Task: estimate the DFT-PBEsol result for ZnGeN2 (space group R3m) (at 6 GPa) (remark: without LO-TO splitting).
Answer: highest-frequency Γ mode without LO–TO splitting 809 cm^-1
In the lab, ZnGeN2 (Pna21) at ambient pressure shows a highest zone-centre phonon of 785.9 cm⁻¹ (single crystal, polarized micro-Raman).

Q: What does DFT-PBEsol give for Li2V2O3Te3 (space group R3, #146) (remark: doubtful)?
A: The maximum site-projected spin moment is 1.791 μ_B.

Q: What does PET-OMat-S (machine-learned potential) give for Ti3Mo3Al2C4 (space group P3m1, #156)?
A: The G_VRH is 115.1 GPa, the Hill Young's modulus EH is 284.5 GPa, the elastic stiffness c11 is 310.7 GPa, the elastic stiffness c12 is 82.05 GPa, the elastic stiffness c13 is 126.2 GPa and the elastic stiffness c33 is 331.0 GPa.

Q: What does rev-vdW-DF2 give for niobium mononitride (NbN) (space group Fm-3m, #225) (remark: doubtful)?
A: The near-Fermi-level density of states (DOS, window half-width ≈ 0.2 eV) is 0.460 states/eV per atom.

Task: estimate the DFT (LDA) result for 2H-WTe2 (space group P63/mmc).
Answer: lowest ω_opt(Γ) (< 0 if imaginary) 29.86 cm^-1

Q: What does SCAN give for AgInPCl (space group P-6m2, #187) (at 6 gigapascals)?
A: The V/N is 22.9 Å³ per atom.

Task: estimate the DFT-r2SCAN result for Cu3Au-type TaIr3 (ε_biax = +0.75% in the (001) plane).
Answer: V/N 15.0 Å³ per atom
In the lab, unstrained TaIr3 (Pm-3m) shows a volume of 14.70 Å³/atom (diffraction).

Q: What does DFT-r2SCAN give for BaAl2HfO6 (space group P4/mmm, #123)?
A: The V/N is 10.4 Å³ per atom.

Task: estimate the r2SCAN+D3(BJ) result for TaPtSe4 (space group P2/m, #10).
Answer: average Se-site bond length (3 nearest neighbors) 2.566 Å

Task: estimate the LDA (VWN) result for rhombohedral potassium niobium oxide (uniaxial strain ∥ [0001]: -1%).
Answer: calculated energy band gap 2.33 eV

Task: estimate the DFT (LDA) result for B4N3P (space group P-6m2, #187).
Answer: harmonic average of the effective mass of holes over crystal directions 0.071 m_0

Task: estimate the DFT-PBEsol result for In2Ga2AlAs5 (space group Imm2, #44) (Imm2 chemical order, 40% hetero-pairs).
Answer: V/N 24.8 Å³ per atom

Q: What does DFT-PBE give for Cd3S2Se (space group P3m1, #156) (ε_biax = -3% in the (0001) plane)?
A: The lowest ω_opt(Γ) (< 0 if imaginary) is 33.86 cm^-1.

Task: estimate the LDA (VWN) result for aluminum nitride (AlN) (space group P63/mmc, #194) (initialized in the NiAs-type phase).
Answer: calculated smallest direct gap 5.174 eV
In the lab, AlN (F-43m) shows a smallest direct gap of 5.93 eV (film, spectroscopic ellipsometry).

Task: estimate the PBEsol0 result for WMoS4 (space group P-6m2, #187).
Answer: calculated smallest direct gap 2.629 eV
When WMoS4 (alloy, P63/mmc) is measured, the smallest direct gap is 1.92 eV (80 K, reflectance).

Task: estimate the GW (G0W0 from PBE) result for magnesium germanium nitride (MgGeN2) (space group R3m, #160).
Answer: calculated smallest direct gap 1.079 eV
In experiments on MgGeN2 (Pna21), the band gap is 4.28 eV (film, optical transmittance).